With PBEsol, we obtain for AuAlTi2O6 in Pmm2 (at 5 GPa) a length of lattice vector a of 3.327 Å, a lattice parameter b of 8.679 Å, a c-axis lattice parameter of 3.842 Å, a ρ_calc of 6.222 g/cc, an average nearest-neighbour interatomic distance of 1.853 Å and a shortest bond length from Al to its first coordination sphere of 1.739 Å.
Calculations on hcp Pb with r2SCAN yield a second-order elastic constant C33 of 53.74 GPa, a second-order elastic constant C44 of 5.53 GPa, a Poisson's ratio (Voigt–Reuss–Hill average) of 0.408, an aggregate compressional wave velocity VP of 2.218 km s⁻¹, a transverse acoustic velocity vT in polycrystalline form of 0.876 km s⁻¹ and an elastic-constant Debye temperature TD of 94.09 K. Experiment gives Pb (Fm-3m) a Poisson's ratio of 0.44 (cast), a longitudinal speed of sound of 2.16 km/s (polycrystal, 295 K) and a Debye temperature of 90 K (calorimetric). Experiment gives Pb (fcc, Fm-3m) a transverse speed of sound of 710 m/s, or 0.71 km/s (293 K).